Computed values

With DFT (PBE), we obtain for Ni9Sn2Sb in I4/mmm, #139 ([100] axis strained uniaxially by +1.5%) a volume of 13.1 A^3/atom. With PET-OMat-S+D3(BJ) (machine-learned potential), we obtain for Cs2PbGeI6 in P4/mmm, #123 (pressurized to 1.5 GPa) a volume of 42.9 A^3/atom. Calculations on Sn5SiGe6 in P3m1, #156 (-1% equibiaxial strain in (11-20)) with SevenNet-0+D3(BJ) (machine-learned potential) yield a volume of 27.2 A^3/atom. Calculations on ScInN2 in P3m1, #156 with DFT (PBE) yield a volume of 15.3 A^3/atom. Calculations on BaYAg2O5 in P4/mmm, #123 with DFT (PBE) yield a volume of 14.8 A^3/atom. With SevenNet-l3i5 (machine-learned potential), we obtain for HgS in P63mc, #186 a volume of 27.1 A^3/atom. Experimentally, HgS (F-43m) has a volume of 25.05 Å³/atom (diffraction). Calculations on ZrO2 in Pbcn, #60 with optB88-vdW yield a volume of 12.5 A^3/atom. In experiments on ZrO2 (P21/c), the volume is 11.72 Å³/atom (diffraction). With SevenNet-l3i5 (machine-learned potential), we obtain for Zr5C2N3 in R-3m a volume of 12.6 A^3/atom. With rSCAN, we obtain for CdS in P63mc, #186 a volume of 25.4 A^3/atom. When CdS (F-43m) is measured, the volume is 24.81 Å³/atom (diffraction). With PET-OMat-S (machine-learned potential), we obtain for PtNiGeSi in P4mm, #99 a volume of 14.1 A^3/atom. With DFT-LDA, we obtain for Mg3Zn2O5 in I4/mmm a volume of 9.2 A^3/atom. Calculations on Al2NP in P3m1, #156 (+0.75% equibiaxial strain in (0001)) with DFT (PBEsol) yield a volume of 15.1 A^3/atom.